First-principles data

| Crystal | Space group | measured | Theory | Bulk modulus [GPa] |
|---|---|---|---|---|
| CdNi8Co3P8O32 | P1, #1 | - | r2SCAN+U | 106 |
| Ni6Y3Ge2 | Im-3m, #229 | - | r²SCAN | 122 |
| AgHf2 | I4/mmm, #139 | - | GGA-PBEsol | 125 |
| ZnCa2AsN | P2_1/m, #11 | - | r²SCAN | 65 |
| Mg2Pd5Bi | Pbam | - | r²SCAN | 124 |
| Bi3AsSe3 | P2_1/m, #11 | - | r²SCAN | 22 |
| cobalt pyrophosphate | P2_1/c, #14 | - | r2SCAN+U+rVV10 | 129 |
| sodium silicide | C2/c, #15 | bulk modulus 24 GPa (powder, Murnaghan equation of state) | r2SCAN+rVV10 | 24 |
| SnCoNb half-Heusler | - | - | r²SCAN | 169 |
| Zn15Sr2Li2 | R-3m, #166 | - | r²SCAN | 66 |
| Ti2K6O7 | P2_1/c, #14 | - | r²SCAN | 37 |
| ZrHf4C4 | Cm, #8 | - | r²SCAN | 198 |